Calculated properties

niobium vanadium telluride (Nb$_{4}$VTe$_{4}$) in Cm by r2SCAN -> theoretical least direct gap 0.27 eV, theoretical band gap with spin-orbit coupling 0.14 eV
HfTi2N4 in P-1 by r2SCAN -> theoretical least direct gap 0.68 eV
Ga2Te3 in Cc by r²SCANh -> theoretical least direct gap 1.71 eV, theoretical band gap with spin-orbit coupling 1.26 eV, density 5.42 g/cm³, energy above competing phases -3 meV/atom; vs measured: Ga2Te3 (defect zincblende, F-43m): band gap 1.35 eV; Ga2Te3 (sphalerite, F-43m): density 5.75 g/cm³
ZrYAsS$_{5}$ in P2$_{1}$/c, nonmagnetic calculation by r²SCAN+rVV10 -> theoretical least direct gap 1.92 eV
OsSbTe in P2$_{1}$/c by r²SCAN+rVV10 -> theoretical least direct gap 1.45 eV
lithium manganese phosphide (LiMnP) in P4/nmm by HSE06 -> theoretical least direct gap 2.00 eV, density 3.02 g/cm³; vs measured: density 3.05 g/cm³ (LiMnP type, measured density)
scandium tungsten nitride (Sc$_{2}$WN$_{4}$) in Fd-3m by HSE06 -> theoretical least direct gap 2.00 eV, theoretical band gap with spin-orbit coupling 1.92 eV
cesium lead cadmium selenide (Cs$_{2}$PbCdSe$_{4}$) in C2 by HSE06 -> theoretical least direct gap 2.01 eV
ScGeNbO6 in P21/c by r2SCAN -> theoretical least direct gap 3.44 eV
iron molybdenum oxide (Fe$_{3}$MoO$_{6}$) in R3 by r²SCAN+U -> theoretical least direct gap 1.57 eV
Fe$_{6}$CdAg$_{4}$Cs$_{2}$F$_{26}$ in R-3m by HSE06 -> theoretical least direct gap 1.86 eV
platinum molybdenum oxide (Pt$_{2}$MoO$_{7}$) in P-1 by HSE06 -> theoretical least direct gap 1.72 eV
magnesium iridium oxide (Mg$_{3}$IrO$_{6}$) in P2$_{1}$/c by HSE06 -> theoretical least direct gap 1.53 eV
magnesium iron oxide (MgFe$_{3}$O$_{4}$) in Pmn2$_{1}$ by r²SCAN+U -> theoretical least direct gap 1.16 eV
Mg2GeO4 in Fd-3m by r2SCAN -> theoretical least direct gap 4.12 eV; vs measured: Mg2GeO4 (spinel, Fd-3m): optical gap 5.1 eV (film, spectroscopic ellipsometry)
rosiaite-type manganese antimonate by HSE06 -> theoretical least direct gap 2.91 eV; vs measured: MnSb2O6 (P321): band gap 1.78 eV (nanostructure, photoacoustic spectroscopy)